First-principles data

Task: estimate the r2SCAN+rVV10 result for PtB (space group Cmcm).
Answer: density of states within about 0.2 eV of the Fermi energy 0.326 states/eV per atom and average band velocity magnitude at E_F 6.027 10⁵ m/s

Task: estimate the SCAN result for Nowotny–Juza lithium zinc nitride (+1% strain applied along the [111] axis).
Answer: average volume per atom 10 Å^3/atom
Experimentally, unstrained LiZnN (F-43m) has a volume of 9.67 Å³/atom (diffraction).

Q: What does r2SCAN give for MgCdZnO3 (space group P-3m1, trigonal) (-1% strain applied along the [0001] axis)?
A: The softest optical mode frequency at q = 0 (negative if unstable) is 61.73 cm⁻¹, the relative permittivity ε_r (electronic contribution, averaged over directions) is 4.424 and the long-wavelength index of refraction (isotropic average) is 2.103.

Task: estimate the HSE06 result for Hg4SiGe3Te4 (space group P3m1, trigonal) (remark: doubtful: it includes the strain energy of another functional's geometry).
Answer: formation energy from the elements 0.1 eV atom⁻¹

Task: estimate the PBEsol result for ordered ScTe0.5Se0.5 (space group P-6m2, hexagonal) (remark: without LO-TO splitting).
Answer: top zone-centre optical mode 256 cm⁻¹

Q: What does PBEsol+SOC give for RbFeS2 (space group C2/c, monoclinic)?
A: The magnetic moment per atom is 0.0 μB per atom.

Task: estimate the HSEsol result for Hf3N (space group P6322).
Answer: softest optical mode frequency at q = 0 (negative if unstable) 91.69 cm⁻¹

Task: estimate the HSE06 result for ordered Bi2S0.5Se2.5 (space group C2/m, monoclinic).
Answer: effective mass of electrons 0.17 m0

Q: What does rVV10 give for tungsten trifluoride (space group C2/m, monoclinic) (ε_biax = +0.8% in the (001) plane)?
A: The softest optical mode frequency at q = 0 (negative if unstable) is 173.0 cm⁻¹.

Task: estimate the PBEsol result for Nb6MoRh (space group Cmmm, orthorhombic).
Answer: softest optical mode frequency at q = 0 (negative if unstable) 142.4 cm⁻¹, λ_ep 0.304 and mean free path l_e of conduction electrons at 300 K 9.748 nm

Task: estimate the r2SCAN result for MgAg2SnS4 (space group P-42m).
Answer: effective mass of electrons 0.20 m0

Task: estimate the r2SCAN result for Ba2CoAuN (space group P4/mmm, tetragonal) (at p = 1.5 GPa).
Answer: average volume per atom 23 Å^3/atom